At the r2SCAN meta-GGA level, thorium monoselenide (ThSe) in P4/nmm shows a volume of 26.3 Å³/atom. As measured, ThSe (Fm-3m) has a volume of 25.35 Å³/atom (diffraction).

According to HSEsol, GaIn3Sb4 in P-43m has a volume of 32.4 Å³/atom.

According to HSE06 hybrid DFT, Sc3MoN4 in P2/c has a volume of 10.8 Å³/atom.

At the r2SCAN meta-GGA level, tristrontium aluminate (Sr3Al2O6) in I4/mmm shows a volume of 12.9 Å³/atom.

At the r2SCAN meta-GGA level, Hf2CN4 in P-3m1 shows a volume of 12.3 Å³/atom.

According to r²SCAN+U, bismuth iron molybdate (Bi3FeMo2O12) in C2/c has a volume of 13.8 Å³/atom.

At the r²SCAN+rVV10 level, NbIBr2Cl in Immm shows a volume of 30.3 Å³/atom.

At the r2SCAN meta-GGA level, Co7Fe3 in P4/mmm shows a volume of 11.2 Å³/atom.